DFT results

Formula & Space group & System & experiment & Theory & Remark & Result \\
\hline
AuBa$_{2}$Cu & R3m, No. 160 & +1.2% uniaxial strain along [1-100] & - & GGA-PBEsol & without LO-TO splitting & highest zone-center phonon frequency 146 cm-1 \\
AuNi$_{4}$Ti & F-43m, No. 216 & - & - & GGA-PBEsol & without LO-TO splitting & highest zone-center phonon frequency 418 cm-1 \\
PbS & P2$_{1}$/m, No. 11 & - & PbS (Fm-3m): refractive index 4.17 (long-wavelength limit, n infinity); PbS (NaCl type, Fm-3m): electronic permittivity 18.4 (77 K) & HLE16 & - & mean electronic relative permittivity 6.377; long-wavelength refractive index (mean over directions) 2.525 \\
Zr2TiSe6 & C2/m & - & - & MS-B86bl & doubtful: it includes the strain energy of another functional's geometry & formation energy -1.2 eV/atom \\
Ag$_{2}$Ir$_{2}$Ni & R-3m, No. 166 & - & - & optB88-vdW & - & density of states within about 0.2 eV of the Fermi level 0.946 states/eV per atom; spin polarisation near the Fermi level -11.47 %; largest spin moment on one atom 0.213 μB \\
Zr4FePd & P4/mmm & - & - & WC & - & density of states within about 0.2 eV of the Fermi level 1.054 states/eV per atom; spin polarisation near the Fermi level -8.89 %; largest spin moment on one atom 1.092 μB \\
alpha-O$_{4}$Sr$_{2}$V & - & - & - & LDA & - & net magnetic moment 0.1 μB/atom \\
CoNb$_{3}$ & Pm-3n, No. 223 & - & - & GGA-PBEsol & - & density of states within about 0.2 eV of the Fermi level 0.864 states/eV per atom; shear modulus (Hill average) 87.95 GPa; Young's modulus (Hill average) 231.2 GPa; elastic constant C11 394.6 GPa; elastic constant C12 113.8 GPa; elastic constant C44 63.71 GPa \\
CoGa$_{2}$S$_{4}$ & I-4, No. 82 & - & - & GGA-PBEsol & - & theoretical band gap 0.3 eV \\
Cd4HgSSe4 & R3m & -0.8% biaxial strain in the (0001) plane & - & r²SCAN & - & energy relative to the unstrained cell 0.983 meV/atom; mean in-plane stress, positive in tension -0.698 GPa \\
V3Cr7W2 & Immm & - & - & BEEF-vdW & - & volume 13 Å³/atom \\
CsRbTe2 & Pmc21 & +1% biaxial strain in the (001) plane & - & LMBJ & - & theoretical smallest direct gap 1.729 eV \\
Ta2V3Mn & R-3m & on the lattice of Zr2V3Mn & - & r²SCAN & - & lowest optical phonon at the zone centre (negative if imaginary) 127.7 cm⁻¹ \\
SnTe & P3m1, No. 156 & - & SnTe (Fm-3m): volume 31.11 Å³/atom (diffraction) & rVV10 & - & volume 37 Å³/atom \\
YInSSe & R3m & - & - & HSE & - & theoretical band gap 1.2 eV \\
Au$_{3}$Br$_{6}$CsK$_{2}$ & C2/m, No. 12 & - & - & HSE & - & theoretical band gap 4.4 eV \\
Y3RuZn2 & P4/mmm & - & - & BEEF-vdW & - & lowest optical phonon at the zone centre (negative if imaginary) 71.84 cm⁻¹ \\
Br$_{6}$CdGeLi$_{2}$ & R3, No. 146 & on the lattice of Li2CdSnBr6 & - & GGA-PBEsol & without LO-TO splitting & highest zone-center phonon frequency 226 cm-1 \\
LiHfPdAl & F-43m & - & - & sX-LDA & - & theoretical smallest direct gap 0.931 eV \\
AgZn & P4/nmm, No. 129 & - & AgZn (Pm-3m): volume 15.72 Å³/atom (diffraction) & r²SCAN & - & volume 16 Å³/atom \\
MoTaTiW & F-43m, No. 216 & - & - & GGA-PBEsol & - & formation energy -0.1 eV/atom \\
K2TiNbO6 & Fm-3m & - & - & r²SCAN & - & density 4.206 g/cm³; mean distance to the nearest neighbour 2.138 Å; lattice constant a 7.923 Å; mean distance from the Ti site to its 6 nearest neighbours 1.970 Å \\
Ba$_{3}$Lu$_{4}$O$_{9}$ & R3, No. 146 & +2.4% biaxial strain in the (10-10) plane & unstrained Ba3Lu4O9 (R3): band gap 5.64 eV (powder, diffuse reflectance) & B3PW91 & - & theoretical band gap 5.2 eV \\
AgCu$_{2}$Ni$_{2}$Pd & Cmmm, No. 65 & - & - & GGA-PBEsol & - & volume 15 Å³/atom \\